{"formula": "rhombohedral InGa₆As₇", "sg": "R3m, no. 160", "case": "-0.8% biaxial strain in the (11-20) plane", "xc": "GGA-PBEsol", "c-axis lattice parameter [Å]": 68.94, "crystallographic density Dx [g/cm3]": 5.409, "average nearest-neighbor distance ⟨dNN⟩ [Å]": 2.447, "minimum first-shell coordination distance d_min of As [Å]": 2.425, "maximum first-shell bond length around arsenic [Å]": 2.611, "strain perpendicular to the (112̄0) plane [%]": 0.456}
{"formula": "tetragonal Cu₂Cd₂N", "sg": "P4/mmm, no. 123", "xc": "r²SCAN", "remark": "doubtful", "c-axis lattice parameter [Å]": 5.258}
{"formula": "CsSn4As3", "sg": "P4/mmm", "xc": "GGA-PBE", "remark": "doubtful", "c-axis lattice parameter [Å]": 11.03}
{"formula": "Ga3NO3", "sg": "P63/m", "case": "-1.2% biaxial strain in the (10-10) plane", "xc": "GGA-PBEsol", "c-axis lattice parameter [Å]": 3.072, "crystallographic density Dx [g/cm3]": 4.983, "average nearest-neighbor distance ⟨dNN⟩ [Å]": 1.848, "minimum first-shell coordination distance d_min of Ga [Å]": 1.823, "maximum first-shell bond length around gallium [Å]": 1.892, "strain perpendicular to the (101̄0) plane [%]": 1.222}
{"formula": "AlB3As4", "sg": "P-6m2", "xc": "PBE+D3(BJ)", "remark": "doubtful", "c-axis lattice parameter [Å]": 13.99}
{"formula": "ZrWN2", "sg": "P-6", "case": "-1.5% biaxial strain in the (10-10) plane", "xc": "GGA-PBE", "c-axis lattice parameter [Å]": 5.791, "crystallographic density Dx [g/cm3]": 10.80, "average nearest-neighbor distance ⟨dNN⟩ [Å]": 2.094, "minimum first-shell coordination distance d_min of N [Å]": 1.999, "maximum first-shell bond length around nitrogen [Å]": 2.254, "strain perpendicular to the (101̄0) plane [%]": 1.162}
{"formula": "hexagonal Be₂Cr", "sg": "P6₃/mmc, no. 194", "case": "-2.4% biaxial strain in the (10-10) plane", "measured": "unstrained Be2Cr (MgZn2 type (C14), P63/mmc): a = 4.26, c = 6.988 Å; unstrained Be2Cr (P63/mmc): density 4.34 g/cm³ (X-ray density)", "xc": "GGA-PBE", "remark": "doubtful", "c-axis lattice parameter [Å]": 6.741, "crystallographic density Dx [g/cm3]": 4.556, "average nearest-neighbor distance ⟨dNN⟩ [Å]": 2.164, "minimum first-shell coordination distance d_min of Cr [Å]": 2.411, "maximum first-shell bond length around chromium [Å]": 2.627, "strain perpendicular to the (101̄0) plane [%]": 0.992}
{"formula": "hexagonal CdZnS₂", "sg": "P6₃mc, no. 186", "case": "+2% biaxial strain in the (10-10) plane", "xc": "GGA-PBEsol", "c-axis lattice parameter [Å]": 13.32, "crystallographic density Dx [g/cm3]": 4.492, "average nearest-neighbor distance ⟨dNN⟩ [Å]": 2.387, "minimum first-shell coordination distance d_min of S [Å]": 2.336, "maximum first-shell bond length around sulfur [Å]": 2.540, "strain perpendicular to the (101̄0) plane [%]": -1.996}
{"formula": "trigonal Ga₃AlP₃Sb", "sg": "P3m1, no. 156", "case": "-1.5% biaxial strain in the (10-10) plane", "xc": "GGA-PBEsol", "c-axis lattice parameter [Å]": 12.91, "crystallographic density Dx [g/cm3]": 4.301, "average nearest-neighbor distance ⟨dNN⟩ [Å]": 2.374, "minimum first-shell coordination distance d_min of Sb [Å]": 2.540, "maximum first-shell bond length around antimony [Å]": 2.602, "strain perpendicular to the (101̄0) plane [%]": 1.066}
{"formula": "tetragonal FeCoNi", "sg": "I4mm, no. 107", "case": "-1% biaxial strain in the (100) plane", "xc": "GGA-PBE", "c-axis lattice parameter [Å]": 10.72, "crystallographic density Dx [g/cm3]": 8.673, "average nearest-neighbor distance ⟨dNN⟩ [Å]": 2.465, "minimum first-shell coordination distance d_min of Fe [Å]": 2.465, "maximum first-shell bond length around iron [Å]": 2.528, "strain perpendicular to the (100) plane [%]": 0.937}
{"formula": "trigonal Ga₃Sc₂AlPN₅", "sg": "P3, no. 143", "case": "+3% biaxial strain in the (11-20) plane", "xc": "GGA-PBEsol", "c-axis lattice parameter [Å]": 5.488, "crystallographic density Dx [g/cm3]": 4.305, "average nearest-neighbor distance ⟨dNN⟩ [Å]": 2.006, "minimum first-shell coordination distance d_min of P [Å]": 2.352, "maximum first-shell bond length around phosphorus [Å]": 2.775, "strain perpendicular to the (112̄0) plane [%]": -2.355}
{"formula": "Mg2SnSiN4", "sg": "I-4", "case": "-1.5% biaxial strain in the (100) plane", "xc": "GGA-PBE", "c-axis lattice parameter [Å]": 8.756, "crystallographic density Dx [g/cm3]": 4.250, "average nearest-neighbor distance ⟨dNN⟩ [Å]": 1.888, "minimum first-shell coordination distance d_min of Si [Å]": 1.768, "maximum first-shell bond length around silicon [Å]": 1.769, "strain perpendicular to the (100) plane [%]": 1.456}
{"formula": "rhombohedral Si₇C₆Ge", "sg": "R3m, no. 160", "case": "at 1 GPa", "xc": "r2SCAN+rVV10", "remark": "doubtful: the k-mesh, or the interpolation on it, may be too coarse", "c-axis lattice parameter [Å]": 61.34, "crystallographic density Dx [g/cm3]": 3.446, "change in cell volume [%]": -1.960}
{"formula": "NaLiNi2O4", "sg": "C2/m", "case": "+2% biaxial strain in the (001) plane", "xc": "GGA-PBE", "remark": "doubtful", "c-axis lattice parameter [Å]": 5.275}
{"formula": "tetragonal YScN₂", "sg": "P4/mmm, no. 123", "case": "-1.5% uniaxial strain along [100]", "xc": "GGA-PBEsol", "c-axis lattice parameter [Å]": 4.687, "crystallographic density Dx [g/cm3]": 5.281, "average nearest-neighbor distance ⟨dNN⟩ [Å]": 2.331, "minimum first-shell coordination distance d_min of N [Å]": 2.331, "maximum first-shell bond length around nitrogen [Å]": 2.343, "average Poisson strain [%]": 0.299}
{"formula": "Mn2Te3", "sg": "R-3c", "xc": "GGA-PBEsol", "remark": "doubtful", "c-axis lattice parameter [Å]": 17.21, "average nearest-neighbor distance ⟨dNN⟩ [Å]": 2.636, "minimum first-shell coordination distance d_min of Te [Å]": 2.636}
{"formula": "rhombohedral ZrVC₂", "sg": "R3̄m, no. 166", "xc": "GGA-PBE", "remark": "doubtful", "c-axis lattice parameter [Å]": 15.33}
{"formula": "Hg6SeS2Te3", "sg": "P31m", "case": "-0.75% biaxial strain in the (10-10) plane", "xc": "GGA-PBEsol", "c-axis lattice parameter [Å]": 7.183, "crystallographic density Dx [g/cm3]": 7.917, "average nearest-neighbor distance ⟨dNN⟩ [Å]": 2.625, "minimum first-shell coordination distance d_min of Te [Å]": 2.760, "maximum first-shell bond length around tellurium [Å]": 2.811, "strain perpendicular to the (101̄0) plane [%]": 0.925}
{"formula": "TaNbC2", "sg": "P-6m2", "case": "+2.25% biaxial strain in the (10-10) plane", "xc": "GGA-PBEsol", "c-axis lattice parameter [Å]": 5.839, "crystallographic density Dx [g/cm3]": 10.61, "average nearest-neighbor distance ⟨dNN⟩ [Å]": 2.266, "minimum first-shell coordination distance d_min of C [Å]": 2.264, "maximum first-shell bond length around carbon [Å]": 2.292, "strain perpendicular to the (101̄0) plane [%]": -1.452}
{"formula": "hcp Tl", "case": "+1% biaxial strain in the (0001) plane", "measured": "unstrained Tl (P63/mmc): density 11.83 g/cm³ (293 K); unstrained Tl (α, hexagonal, P63/mmc): a = 3.45, c = 5.52 Å", "xc": "GGA-PBE", "remark": "doubtful: the k-mesh, or the interpolation on it, may be too coarse", "c-axis lattice parameter [Å]": 5.525, "crystallographic density Dx [g/cm3]": 10.63, "average nearest-neighbor distance ⟨dNN⟩ [Å]": 3.476, "minimum first-shell coordination distance d_min of Tl [Å]": 3.476, "strain perpendicular to the (0001) plane [%]": -0.584}
{"formula": "tetragonal Fe₆Ga₂C", "sg": "P4/mmm, no. 123", "case": "-3.6% biaxial strain in the (100) plane", "xc": "GGA-PBEsol", "c-axis lattice parameter [Å]": 6.744, "crystallographic density Dx [g/cm3]": 8.551, "average nearest-neighbor distance ⟨dNN⟩ [Å]": 2.115, "minimum first-shell coordination distance d_min of Ga [Å]": 2.469, "maximum first-shell bond length around gallium [Å]": 2.655, "strain perpendicular to the (100) plane [%]": 2.845}
{"formula": "rhombohedral HgMnSe₂", "sg": "R3m, no. 160", "xc": "GGA-PBE", "remark": "doubtful", "c-axis lattice parameter [Å]": 20.88}
{"formula": "tetragonal HgInAlTe₄", "sg": "I4̄, no. 82", "case": "+1.2% uniaxial strain along [110]", "xc": "GGA-PBEsol", "c-axis lattice parameter [Å]": 12.14, "crystallographic density Dx [g/cm3]": 6.152, "average nearest-neighbor distance ⟨dNN⟩ [Å]": 2.689, "minimum first-shell coordination distance d_min of Te [Å]": 2.635, "maximum first-shell bond length around tellurium [Å]": 2.835, "average Poisson strain [%]": -0.288}
{"formula": "rhombohedral SnSi₇", "sg": "R3, no. 146", "case": "-1.5% biaxial strain in the (11-20) plane", "xc": "GGA-PBEsol", "c-axis lattice parameter [Å]": 5.614, "crystallographic density Dx [g/cm3]": 3.488, "average nearest-neighbor distance ⟨dNN⟩ [Å]": 2.367, "minimum first-shell coordination distance d_min of Si [Å]": 2.322, "maximum first-shell bond length around silicon [Å]": 2.573, "strain perpendicular to the (112̄0) plane [%]": 0.780}
{"formula": "Ti2AlN", "sg": "P63/mmc", "case": "+1% biaxial strain in the (10-10) plane", "measured": "unstrained Ti2AlN (P63/mmc): a = 2.989, c = 13.615 Å (powder, XRD); unstrained Ti2AlN (hexagonal H phase, P63/mmc): density 4.3 g/cm³ (calculated from lattice parameters)", "xc": "GGA-PBEsol", "c-axis lattice parameter [Å]": 13.66, "crystallographic density Dx [g/cm3]": 4.344, "average nearest-neighbor distance ⟨dNN⟩ [Å]": 2.255, "minimum first-shell coordination distance d_min of N [Å]": 2.060, "maximum first-shell bond length around nitrogen [Å]": 2.073, "strain perpendicular to the (101̄0) plane [%]": -0.489}
{"formula": "InAgTe2", "sg": "P-421m", "case": "+3% biaxial strain in the (100) plane", "measured": "unstrained InAgTe2 (chalcopyrite, I-42d): density 6.12 g/cm³ (X-ray)", "xc": "r²SCAN", "c-axis lattice parameter [Å]": 4.506, "crystallographic density Dx [g/cm3]": 6.662, "average nearest-neighbor distance ⟨dNN⟩ [Å]": 2.865, "minimum first-shell coordination distance d_min of In [Å]": 2.985, "maximum first-shell bond length around indium [Å]": 3.139, "strain perpendicular to the (100) plane [%]": -3.410}
{"formula": "W3GePb5", "sg": "Fmm2", "xc": "GGA-PBE", "remark": "doubtful", "c-axis lattice parameter [Å]": 10.25}
{"formula": "Mo2N", "sg": "I41/amd", "case": "+0.75% uniaxial strain along [100]", "measured": "unstrained Mo2N (I41/amd): a = 4.2, c = 8 Å (diffraction); unstrained Mo2N (β, tetragonal, I41/amd): density 9.3 g/cm³", "xc": "GGA-PBEsol", "c-axis lattice parameter [Å]": 7.979, "crystallographic density Dx [g/cm3]": 9.644, "average nearest-neighbor distance ⟨dNN⟩ [Å]": 2.073, "minimum first-shell coordination distance d_min of N [Å]": 2.068, "maximum first-shell bond length around nitrogen [Å]": 2.121, "average Poisson strain [%]": -0.047}
{"formula": "Sr2NbTiO6", "sg": "P4/mmm", "case": "+4.5% biaxial strain in the (100) plane", "xc": "LDA", "c-axis lattice parameter [Å]": 8.204, "crystallographic density Dx [g/cm3]": 5.266, "average nearest-neighbor distance ⟨dNN⟩ [Å]": 2.133, "minimum first-shell coordination distance d_min of O [Å]": 1.927, "maximum first-shell bond length around oxygen [Å]": 2.054, "strain perpendicular to the (100) plane [%]": -1.965}
{"formula": "TiCo2Ni", "sg": "P4/mmm", "case": "-0.8% biaxial strain in the (100) plane", "xc": "GGA-PBEsol", "c-axis lattice parameter [Å]": 3.510, "crystallographic density Dx [g/cm3]": 8.421, "average nearest-neighbor distance ⟨dNN⟩ [Å]": 2.486, "minimum first-shell coordination distance d_min of Co [Å]": 2.486, "maximum first-shell bond length around cobalt [Å]": 2.511, "strain perpendicular to the (100) plane [%]": 0.922}
{"formula": "SnHgSe2", "sg": "P-6m2", "xc": "r2SCAN+rVV10", "remark": "doubtful", "c-axis lattice parameter [Å]": 18.00}
{"formula": "tetragonal AgY₂Ge₂", "sg": "P4/mbm, no. 127", "case": "+1% biaxial strain in the (100) plane", "xc": "GGA-PBE", "c-axis lattice parameter [Å]": 4.318, "crystallographic density Dx [g/cm3]": 6.474, "average nearest-neighbor distance ⟨dNN⟩ [Å]": 2.764, "minimum first-shell coordination distance d_min of Ag [Å]": 2.793, "maximum first-shell bond length around silver [Å]": 2.846, "strain perpendicular to the (100) plane [%]": -0.853}